Simulation summary

We ran r2SCAN on AgCu3O2 in Cmce (+1% biaxial strain in the (001) plane) and found that its volume per atom is 14.2 Å³/atom.
When CuAu-ordered CuInTe2 in P-4m2 is calculated with revPBE, the volume per atom is 32.0 Å³/atom. Experiment gives CuInTe2 (I-42d) a volume of 29.33 Å³/atom (diffraction).
When bismuth orthoniobate (BiNbO4) in Cmmm (at 16 GPa) is calculated with PBEsol, the volume per atom is 12.9 Å³/atom. In the lab, BiNbO4 (P-1) at ambient pressure shows a volume of 13.55 Å³/atom (diffraction).
When Y3InN4 in Cmmm is calculated with MACE-MPA-0+D3(BJ) (machine-learned potential), the volume per atom is 14.0 Å³/atom.
When GeSi5C5Sn in R3 is calculated with MS2, the volume per atom is 12.6 Å³/atom.
When Fe2PtPd in Pmmm is calculated with PBE, the volume per atom is 13.9 Å³/atom.
When hexagonal lithium zinc antimonide in P63mc (at 6 GPa) is calculated with PBE, the volume per atom is 18.7 Å³/atom.
When thallium thiogallate (TlGaS2) in P-6m2 is calculated with PBE+D3(BJ), the volume per atom is 24.4 Å³/atom.
When VGeSi in F222 (+2.4% biaxial strain in the (010) plane) is calculated with PBE, the volume per atom is 14.3 Å³/atom.
We ran PBEsol on GeSi2N4 in Pm (at 15 GPa) and found that its volume per atom is 10.5 Å³/atom.
When CrSb2 in Fdd2 (+3% biaxial strain in the (010) plane) is calculated with PET-OMat-S (machine-learned potential), the volume per atom is 24.8 Å³/atom. Experiment gives unstrained CrSb2 (Pnnm) a volume of 22.59 Å³/atom (diffraction).
We ran SevenNet-0 (machine-learned potential) on MnSiO4 in Cmmm (+0.5% biaxial strain in the (001) plane) and found that its volume per atom is 8.9 Å³/atom.
When Ti4Co7Ge6 in Im-3m (+1% uniaxial strain along [111]) is calculated with PBEsol, the volume per atom is 12.8 Å³/atom.
When low-temperature 4H-strontium manganese trioxide is calculated with PBEsol (remark: not the ground state), the volume per atom is 11.6 Å³/atom. In experiments on SrMnO3 (P63/mmc), the volume is 11.64 Å³/atom (diffraction).
We ran SevenNet-0 (machine-learned potential) on Zn2GeSiN4 in Pc (-1% uniaxial strain along [001]) and found that its volume per atom is 11.1 Å³/atom.
We ran BLYP on NbMo3C2N2 in Pm (-0.8% biaxial strain in the (010) plane) and found that its volume per atom is 10.9 Å³/atom.
We ran PBEsol+D3(BJ) on Ga2PSb in P-4m2 and found that its volume per atom is 23.7 Å³/atom.
We ran RPBE on cubic BaZrO3 in Pm-3m (+0.5% uniaxial strain along [111]) and found that its volume per atom is 15.5 Å³/atom. As measured, unstrained BaZrO3 (Pm-3m) has a volume of 14.73 Å³/atom (diffraction).
When InGa3As4 in P-43m is calculated with PBEsol+D3, the volume per atom is 24.0 Å³/atom.
We ran GFN1-xTB (tight binding) on Al5NP2As2 in R3m and found that its volume per atom is 19.7 Å³/atom.
When Al6P3As2Sb in C2 is calculated with GFN1-xTB (tight binding), the volume per atom is 21.9 Å³/atom.
When Ag5CuSn2 in Pmm2 (-1.5% uniaxial strain along [100]) is calculated with SevenNet-l3i5 (machine-learned potential), the volume per atom is 18.7 Å³/atom.
We ran PBE on wurtzite cadmium monosulfide in P63mc and found that its volume per atom is 26.3 Å³/atom. Measurements on it find a volume of 25.12 Å³/atom (diffraction).
We ran MACE-MPA-0+D3(BJ) (machine-learned potential) on CaIrS2O in Cmcm (at 7.5 GPa) and found that its volume per atom is 14.8 Å³/atom.